Calculated properties

Compound, Space group, Method, Remark, Result, experimental value
monoclinic Sr2MnSn2O8, No. 12, r2SCAN+U, -, largest atomic moment 2.68 μB; magnetisation 0.00 T; lead of parallel spins over the best other order -5 meV per magnetic atom, -
orthorhombic Fe5Pt3, No. 65, r2SCAN meta-GGA, -, largest atomic moment 3.22 μB; magnetisation 1.77 T; size of the spin polarisation at Fermi level 54 %; lead of parallel spins over the best other order 90.8 meV per magnetic atom, -
monoclinic Ni2Co(PO4)2, No. 4, r2SCAN+U, -, largest atomic moment 2.60 μB; magnetisation 0.00 T; lead of parallel spins over the best other order -6 meV per magnetic atom, -
tetragonal Mg30NbVO32, No. 123, r2SCAN+U, -, largest atomic moment 2.23 μB; magnetisation 0.00 T; lead of parallel spins over the best other order -4 meV per magnetic atom, -
orthorhombic Y3VO6, No. 36, r2SCAN+U, the magnetic order is undecided, largest atomic moment 1.45 μB; magnetisation 0.17 T; lead of parallel spins over the best other order 0.0 meV per magnetic atom, -
popovite (Cu5O2(AsO4)2), -, HSE06 hybrid DFT, -, largest atomic moment 0.75 μB; magnetisation 0.00 T; lead of parallel spins over the best other order -8 meV per magnetic atom, -
pyrochlore Mn2Sc2O7, -, r2SCAN+U, -, largest atomic moment 2.64 μB; magnetisation 0.63 T; lead of parallel spins over the best other order 5 meV per magnetic atom, -
tetragonal YTaGe, No. 129, r2SCAN meta-GGA, -, largest atomic moment 0.22 μB; magnetisation 0.12 T; size of the spin polarisation at Fermi level 31 %; lead of parallel spins over the best other order 10 meV per magnetic atom, -
hexagonal LaCo3CuC, No. 191, r2SCAN meta-GGA, -, largest atomic moment 0.64 μB; magnetisation 0.05 T; size of the spin polarisation at Fermi level 18 %; lead of parallel spins over the best other order -15 meV per magnetic atom, -
orthorhombic MgAlCrS4, No. 74, r2SCAN meta-GGA, -, largest atomic moment 2.78 μB; magnetisation 0.00 T; lead of parallel spins over the best other order -7 meV per magnetic atom, -
orthorhombic Sm3Mn4Sn4, No. 71, r2SCAN meta-GGA, 4f moments left out, largest atomic moment 3.95 μB; magnetisation 0.00 T; size of the spin polarisation at Fermi level 0.00 %; lead of parallel spins over the best other order -109 meV per magnetic atom, -
trigonal Ti3C2H, No. 164, r2SCAN meta-GGA, the magnetic order is undecided, largest atomic moment 0.19 μB; magnetisation 0.00 T; size of the spin polarisation at Fermi level 0.00 %; lead of parallel spins over the best other order -3 meV per magnetic atom, -
orthorhombic Sc7Pt2Te2, No. 44, r2SCAN+rVV10, the magnetic order is undecided, largest atomic moment 0.12 μB; magnetisation 0.03 T; size of the spin polarisation at Fermi level 7 %, -
rhombohedral Ba3Ru2O9, No. 167, r2SCAN meta-GGA, -, largest atomic moment 0.94 μB; magnetisation 0.23 T; size of the spin polarisation at Fermi level 100 %; lead of parallel spins over the best other order 9 meV per magnetic atom, -
tetragonal Nb2CrB2, No. 127, r2SCAN meta-GGA, the magnetic order is undecided, largest atomic moment 0.34 μB; magnetisation 0.03 T; size of the spin polarisation at Fermi level 35 %; lead of parallel spins over the best other order 2 meV per magnetic atom, -
orthorhombic Co6Al5Si, No. 65, r2SCAN meta-GGA, -, largest atomic moment 0.68 μB; magnetisation 0.00 T; size of the spin polarisation at Fermi level 0.00 %; lead of parallel spins over the best other order -23 meV per magnetic atom, -
Fe3Ir8, C2/m, r2SCAN+rVV10, -, largest atomic moment 3.14 μB; magnetisation 0.25 T; size of the spin polarisation at Fermi level 10 %; lead of parallel spins over the best other order -34 meV per magnetic atom, -
Sr2EuBiO6, P21/c, r2SCAN meta-GGA, -, largest atomic moment 5.92 μB; magnetisation 0.46 T; lead of parallel spins over the best other order 2 meV per magnetic atom, -
triclinic Li2Fe2Si3O10, No. 1, r2SCAN+U, -, largest atomic moment 3.92 μB; magnetisation 0.00 T; lead of parallel spins over the best other order -15 meV per magnetic atom, -
hexagonal Mn2V3O8, No. 173, r2SCAN+U, -, largest atomic moment 4.11 μB; magnetisation 1.05 T; lead of parallel spins over the best other order 2 meV per magnetic atom, -
cubic V6NiGa, No. 200, r2SCAN meta-GGA, -, largest atomic moment 0.32 μB; magnetisation 0.32 T; size of the spin polarisation at Fermi level 40 %; lead of parallel spins over the best other order 6 meV per magnetic atom, -
ZrCoGe2, P4/nmm, r2SCAN meta-GGA, -, largest atomic moment 0.94 μB; magnetisation 0.00 T; size of the spin polarisation at Fermi level 0.00 %; lead of parallel spins over the best other order -13 meV per magnetic atom, -
TlBa2Cr2F11, I4/mmm, r2SCAN+U, -, largest atomic moment 2.38 μB; magnetisation 0.00 T; lead of parallel spins over the best other order -12 meV per magnetic atom, -
orthorhombic Y4Co, No. 43, r2SCAN meta-GGA, the magnetic order is undecided, largest atomic moment 0.13 μB; magnetisation 0.07 T; size of the spin polarisation at Fermi level 44 %; lead of parallel spins over the best other order 2 meV per magnetic atom, -
tetragonal TaMnIr2, No. 123, r2SCAN meta-GGA, -, largest atomic moment 3.48 μB; magnetisation 0.00 T; size of the spin polarisation at Fermi level 0.00 %; lead of parallel spins over the best other order -64 meV per magnetic atom, -
cubic Ta3Co3C, No. 227, r2SCAN meta-GGA, -, largest atomic moment 1.72 μB; magnetisation 0.55 T; size of the spin polarisation at Fermi level 0.00 %; lead of parallel spins over the best other order 24 meV per magnetic atom, -
Magnéli phase V5O9, -, r2SCAN+U, -, largest atomic moment 1.42 μB; magnetisation 0.58 T; size of the spin polarisation at Fermi level 100 %; lead of parallel spins over the best other order 10 meV per magnetic atom, -
Li2CrO3, C2/c, r2SCAN+U, -, largest atomic moment 1.57 μB; magnetisation 0.00 T; lead of parallel spins over the best other order -2 meV per magnetic atom, -
Ga4VO8, C2/m, HSE06 hybrid DFT, the magnetic order is undecided, largest atomic moment 0.80 μB; magnetisation 0.08 T; lead of parallel spins over the best other order 0.0 meV per magnetic atom, -
trigonal Fe7Si2, No. 164, r2SCAN meta-GGA, -, largest atomic moment 2.63 μB; magnetisation 1.89 T; size of the spin polarisation at Fermi level 32 %; lead of parallel spins over the best other order 61 meV per magnetic atom, -
FeAl, P4/mmm, revTPSS, -, largest atomic moment 1.14 μB; magnetisation 0.00 T; size of the spin polarisation at Fermi level 0.00 %; lead of parallel spins over the best other order -7 meV per magnetic atom, FeAl (Pm-3m): ordered moment 0 μB (for Fe)
FeB4, Pnnm, r2SCAN meta-GGA, the magnetic order is undecided, largest atomic moment 0.13 μB; magnetisation 0.06 T; size of the spin polarisation at Fermi level 58 %; lead of parallel spins over the best other order 2 meV per magnetic atom, -